Calculated properties

## AlCu3Ga2O6 (C2/m)
SevenNet-0 (machine-learned potential) results
remark: without LO-TO splitting
top optical phonon: 679 cm-1

## Bi2O2Se (I4/mmm), biaxially strained by +1.6% in the (001) plane, cell otherwise fixed
MACE-MPA-0 (machine-learned potential) results
remark: without LO-TO splitting
top optical phonon: 398 cm-1

## GaInS2 (P-6m2)
PET-OMAD-S+D3(BJ) (machine-learned potential) results
remark: without LO-TO splitting
top optical phonon: 337 cm-1

## 1T-Se2Sn
r²SCAN+rVV10 results
remark: without LO-TO splitting
top optical phonon: 254 cm-1

## Y2O2Se (P-3m1), on the lattice of La2O2Se
PBEsol results
remark: without LO-TO splitting
top optical phonon: 409 cm-1

## AgFeMn2O6 (R3)
SevenNet-l3i5 (machine-learned potential) results
remark: without LO-TO splitting
top optical phonon: 528 cm-1

## O4SiTi (F222)
rigid-ion Morse (force field) results
remark: without LO-TO splitting
top optical phonon: 1058 cm-1

## tetragonal CsO2, under biaxial strain of -1.2% in the (001) plane
PBEsol results
remark: without LO-TO splitting
top optical phonon: 1189 cm-1
expt.: unstrained CsO2 (I4/mmm): highest zone-centre phonon 1134 cm⁻¹ (powder, 295 K, Raman)